First-principles data

## rutile MnF2 (P42/mnm)
PBE+D3 results
remark: D3 may have made this false
longitudinal sound velocity: 5.67 km s⁻¹
transverse elastic wave velocity: 2.62 km s⁻¹
TD: 360 K
measured: longitudinal speed of sound = 5.71 km/s (rutile, polycrystal), transverse speed of sound = 2.76 km/s (rutile, polycrystal), Debye temperature = 402.7 K (rutile, 300 K, from elastic constants, Hill average of single-crystal constants, pulse ultrasonic)

## Bi₂Ca (Cmcm)
rev-vdW-DF2 results
longitudinal sound velocity: 2.85 km s⁻¹
transverse elastic wave velocity: 1.54 km s⁻¹
TD: 162 K
measured: Debye temperature = 157 K (orthorhombic ZrSi2 type, single crystal, calorimetric, low-temperature specific heat in 500 Oe)

## rhombohedral Bi2Te3 (R-3m)
MS2 results
longitudinal sound velocity: 2.07 km s⁻¹
transverse elastic wave velocity: 1.31 km s⁻¹
TD: 121 K
measured: longitudinal speed of sound = 2600 m/s (bulk reference value), transverse speed of sound = 1.55 km/s (polycrystal, 300 K, resonant ultrasound), Debye temperature = 155 K (rhombohedral)

## L12 Cu3Au (Pm-3m)
PBE+D3 results
longitudinal sound velocity: 4.41 km s⁻¹
transverse elastic wave velocity: 2.14 km s⁻¹
TD: 302 K
measured: Debye temperature = 285 K (calorimetric, low-temperature limit)

## Au₂Ge₂La (I4/mmm)
rVV10 results
longitudinal sound velocity: 3.27 km s⁻¹
transverse elastic wave velocity: 1.52 km s⁻¹
TD: 180 K

## magnesium silicide (Mg₂Si) (Fm-3m)
rVV10 results
longitudinal sound velocity: 7.57 km s⁻¹
transverse elastic wave velocity: 4.77 km s⁻¹
TD: 563 K
measured: Debye temperature = 578 K (from elastic constants, from measured elastic constants)

## LiIn (Fd-3m)
r2SCAN+D3 results
longitudinal sound velocity: 3.71 km s⁻¹
transverse elastic wave velocity: 2.05 km s⁻¹
TD: 241 K

## sodium chloride (NaCl)
rVV10 results
longitudinal sound velocity: 4.81 km s⁻¹
transverse elastic wave velocity: 2.74 km s⁻¹
TD: 320 K
measured: longitudinal speed of sound = 4.556 km/s (B1 rock salt, 300 K, ultrasonic measurement on single crystals), transverse speed of sound = 2.59 km/s (halite, isotropic polycrystal average), Debye temperature = 281 K (representative value)